First-principles data

Task: estimate the PBE+D3(BJ) result for 2H-SnS2 (P-3m1) (-0.5% biaxial strain in the (0001) plane).
Answer: elastic stiffness coefficient c33 30.45 GPa, elastic stiffness coefficient c44 10.83 GPa, strain energy per atom 0.567 meV atom⁻¹, mean biaxial stress (tension positive) -0.766 GPa and ν_H 0.238
In the lab, unstrained SnS2 (2H (also labelled 1T), trigonal berndtite, P-3m1) shows a C33 of 39 GPa (single crystal, 295 K, rho*v_L^2 from time-domain Brillouin scattering velocity).

Q: What does PBEsol give for SnSiO4 (I-4)?
A: The elastic stiffness coefficient c33 is 34.63 GPa, the elastic stiffness coefficient c44 is 11.78 GPa, the ν_H is 0.233, the polycrystalline longitudinal sound velocity is 3.331 km s⁻¹, the v_t (polycrystal) is 1.966 km s⁻¹ and the Debye temperature from elastic constants is 248.7 K.

Q: What does PBEsol give for CaCu2Si2 (I4/mmm)?
A: The elastic stiffness coefficient c33 is 186.9 GPa, the elastic stiffness coefficient c44 is 64.89 GPa, the ν_H is 0.257, the polycrystalline longitudinal sound velocity is 6.207 km s⁻¹, the v_t (polycrystal) is 3.548 km s⁻¹ and the Debye temperature from elastic constants is 467.8 K.

Task: estimate the PBEsol result for hexagonal CdTe.
Answer: elastic stiffness coefficient c33 71.27 GPa, elastic stiffness coefficient c44 11.81 GPa, ν_H 0.351, polycrystalline longitudinal sound velocity 3.215 km s⁻¹, v_t (polycrystal) 1.540 km s⁻¹ and Debye temperature from elastic constants 158.8 K
In the lab, CdTe (F-43m) shows a Debye temperature of 158 K (from elastic constants, from measured elastic constants). In the lab, CdTe (zincblende, F-43m) shows a Poisson's ratio of 0.41, a longitudinal speed of sound of 3.4 km/s (300 K) and a transverse speed of sound of 1.7 km/s (300 K).

Q: What does PBEsol give for KAsS2 (R-3m)?
A: The elastic stiffness coefficient c33 is 90.88 GPa, the elastic stiffness coefficient c44 is 32.21 GPa, the ν_H is 0.238, the polycrystalline longitudinal sound velocity is 5.281 km s⁻¹, the v_t (polycrystal) is 3.096 km s⁻¹ and the Debye temperature from elastic constants is 362.8 K.

Task: estimate the r2SCAN result for TiNbN2 (P-3m1).
Answer: elastic stiffness coefficient c33 660.7 GPa, elastic stiffness coefficient c44 112.5 GPa, ν_H 0.273, polycrystalline longitudinal sound velocity 8.758 km s⁻¹, v_t (polycrystal) 4.896 km s⁻¹ and Debye temperature from elastic constants 751.0 K

Q: What does PBEsol give for Al3GaN4 (P-4m2)?
A: The elastic stiffness coefficient c33 is 278.8 GPa, the elastic stiffness coefficient c44 is 171.4 GPa, the ν_H is 0.257, the H_V (empirical estimate) is 17.43 GPa, the polycrystalline longitudinal sound velocity is 9.374 km s⁻¹ and the v_t (polycrystal) is 5.365 km s⁻¹.

Q: What does PBEsol give for cristobalite-type BPO4?
A: The elastic stiffness coefficient c33 is 160.1 GPa, the elastic stiffness coefficient c44 is 62.06 GPa, the ν_H is 0.111, the polycrystalline longitudinal sound velocity is 7.041 km s⁻¹, the v_t (polycrystal) is 4.659 km s⁻¹ and the Debye temperature from elastic constants is 689.8 K.

Task: estimate the PBEsol result for MgZnSe2 (R-3m).
Answer: elastic stiffness coefficient c33 133.0 GPa, elastic stiffness coefficient c44 33.27 GPa, ν_H 0.292, polycrystalline longitudinal sound velocity 4.748 km s⁻¹, v_t (polycrystal) 2.574 km s⁻¹ and Debye temperature from elastic constants 318.6 K

Task: estimate the PBEsol result for CdZrO3 (R-3).
Answer: elastic stiffness coefficient c33 173.1 GPa, elastic stiffness coefficient c44 34.09 GPa, ν_H 0.361, polycrystalline longitudinal sound velocity 5.764 km s⁻¹, v_t (polycrystal) 2.689 km s⁻¹ and Debye temperature from elastic constants 381.6 K

Task: estimate the LDA result for hexagonal MgB2.
Answer: elastic stiffness coefficient c33 288.0 GPa, elastic stiffness coefficient c44 81.86 GPa, ν_H 0.181, polycrystalline longitudinal sound velocity 11.04 km s⁻¹, v_t (polycrystal) 6.891 km s⁻¹ and Debye temperature from elastic constants 1078 K
In the lab, it shows a Poisson's ratio of 0.183 (ceramic, resonant ultrasound spectroscopy) and a Debye temperature of 900 K (calorimetric, specific heat).

Q: What does r2SCAN give for Nb3MoN4 (P-6m2)?
A: The elastic stiffness coefficient c33 is 646.4 GPa, the elastic stiffness coefficient c44 is 168.6 GPa, the ν_H is 0.261, the polycrystalline longitudinal sound velocity is 8.365 km s⁻¹, the v_t (polycrystal) is 4.754 km s⁻¹ and the Debye temperature from elastic constants is 718.6 K.

Q: What does r2SCAN give for Nb2WCN2 (P3m1)?
A: The elastic stiffness coefficient c33 is 826.3 GPa, the elastic stiffness coefficient c44 is 240.5 GPa, the Drude plasma energy ħω_p averaged over directions is 1.685 eV, the bare in-plane plasma frequency ω_p,ab is 1.840 eV, the c-axis Drude plasma frequency is 1.323 eV and the directionally averaged resistivity–mean free path product is 53.41 10⁻¹⁶ Ω m².

Task: estimate the PBEsol result for AlBN2 (R3m) (-1.5% biaxial strain in the (0001) plane).
Answer: elastic stiffness coefficient c33 722.6 GPa, elastic stiffness coefficient c44 108.6 GPa, strain energy per atom 7.193 meV atom⁻¹, mean biaxial stress (tension positive) -9.531 GPa, ν_H 0.271 and polycrystalline longitudinal sound velocity 11.87 km s⁻¹

Q: What does PBEsol give for HfZrAlN3 (I4mm)?
A: The elastic stiffness coefficient c33 is 506.0 GPa, the elastic stiffness coefficient c44 is 174.3 GPa, the Drude plasma energy ħω_p averaged over directions is 5.510 eV, the bare in-plane plasma frequency ω_p,ab is 6.600 eV, the c-axis Drude plasma frequency is 1.987 eV and the directionally averaged resistivity–mean free path product is 13.55 10⁻¹⁶ Ω m².

Q: What does PBEsol give for Hf2TiC3 (P-3m1)?
A: The elastic stiffness coefficient c33 is 476.4 GPa, the elastic stiffness coefficient c44 is 195.8 GPa, the ν_H is 0.209, the polycrystalline longitudinal sound velocity is 6.859 km s⁻¹, the v_t (polycrystal) is 4.162 km s⁻¹ and the Debye temperature from elastic constants is 607.2 K.

Task: estimate the PBEsol result for InAlO3 (R3m) (-1.2% biaxial strain in the (0001) plane).
Answer: elastic stiffness coefficient c33 337.5 GPa, elastic stiffness coefficient c44 105.2 GPa, strain energy per atom 3.880 meV atom⁻¹, mean biaxial stress (tension positive) -4.505 GPa, ν_H 0.311 and polycrystalline longitudinal sound velocity 7.495 km s⁻¹

Task: estimate the PBEsol result for NaInSe2 (R-3m) (at 2 GPa).
Answer: elastic stiffness coefficient c33 70.81 GPa, elastic stiffness coefficient c44 28.84 GPa, ν_H 0.263, polycrystalline longitudinal sound velocity 4.083 km s⁻¹, v_t (polycrystal) 2.316 km s⁻¹ and Debye temperature from elastic constants 270.5 K

Task: estimate the PBEsol result for alpha-GeTe (R3m) (at 2 GPa).
Answer: elastic stiffness coefficient c33 74.22 GPa, elastic stiffness coefficient c44 55.38 GPa, ν_H 0.208, polycrystalline longitudinal sound velocity 4.058 km s⁻¹, v_t (polycrystal) 2.465 km s⁻¹ and Debye temperature from elastic constants 276.6 K
Experiment gives GeTe (R3m) at ambient pressure a longitudinal speed of sound of 3437 m/s, or 3.437 km/s and a transverse speed of sound of 1.74 km/s (polycrystal, 300 K, resonant ultrasound). Experiment gives GeTe (rhombohedral, R3m) at ambient pressure a Poisson's ratio of 0.25 (ceramic, 300 K, derived from ultrasonic sound velocities). Experiment gives GeTe (trigonal, distorted NaCl, R3m) at ambient pressure a Debye temperature of 205 K (calorimetric, three-dimensional Debye fit, 50 K to room temperature).

Task: estimate the PBEsol result for MoTa2C3 (P-3m1).
Answer: elastic stiffness coefficient c33 557.3 GPa, elastic stiffness coefficient c44 263.5 GPa, Drude plasma energy ħω_p averaged over directions 6.336 eV, bare in-plane plasma frequency ω_p,ab 6.313 eV, c-axis Drude plasma frequency 6.381 eV and directionally averaged resistivity–mean free path product 8.116 10⁻¹⁶ Ω m²

Q: What does PBEsol give for Ni3CuIn2 (P-6m2)?
A: The elastic stiffness coefficient c33 is 219.4 GPa, the elastic stiffness coefficient c44 is 45.10 GPa, the Drude plasma energy ħω_p averaged over directions is 4.190 eV, the bare in-plane plasma frequency ω_p,ab is 3.679 eV, the c-axis Drude plasma frequency is 5.059 eV and the directionally averaged resistivity–mean free path product is 13.91 10⁻¹⁶ Ω m².

Q: What does r2SCAN give for ZrHfN2 (P-6m2)?
A: The elastic stiffness coefficient c33 is 561.2 GPa, the elastic stiffness coefficient c44 is 115.7 GPa, the Drude plasma energy ħω_p averaged over directions is 4.903 eV, the bare in-plane plasma frequency ω_p,ab is 3.417 eV, the c-axis Drude plasma frequency is 6.984 eV and the directionally averaged resistivity–mean free path product is 13.94 10⁻¹⁶ Ω m².

Task: estimate the PBEsol result for Ga4P3As (P-4m2).
Answer: elastic stiffness coefficient c33 128.6 GPa, elastic stiffness coefficient c44 63.95 GPa, ν_H 0.243, H_V (empirical estimate) 7.634 GPa, polycrystalline longitudinal sound velocity 5.763 km s⁻¹ and v_t (polycrystal) 3.359 km s⁻¹

Q: What does PBEsol give for rosiaite-type CaSb2O6?
A: The elastic stiffness coefficient c33 is 107.8 GPa, the elastic stiffness coefficient c44 is 44.62 GPa, the ν_H is 0.282, the polycrystalline longitudinal sound velocity is 5.819 km s⁻¹, the v_t (polycrystal) is 3.203 km s⁻¹ and the Debye temperature from elastic constants is 447.2 K.